| crystal | symmetry | case | measured | functional | result |
|---|---|---|---|---|---|
| orthorhombic Ag2O3 | Fdd2 | - | - | hybrid DFT (HSE06) | computed band gap 1.8 eV |
| tetragonal SrPt3Al4 | P4/mmm | no spin | - | DFT (r2SCAN) | volumetric mass density 8.61 g/cc; cohesive energy of the solid 5.17 eV atom⁻¹; DOS at the Fermi level 0.41 per eV per atom |
| monoclinic Ba3Au2O6 | C2/m | no spin | - | r2SCAN+rVV10 | mean atomic volume 18 Å³ per atom |
| tetragonal LaPd2Ge2 | P4/nmm | no spin | LaPd2Ge2 (I4/mmm): band gap = 0 eV (a metal, no gap) | DFT (r2SCAN) | computed band gap 0.0 eV |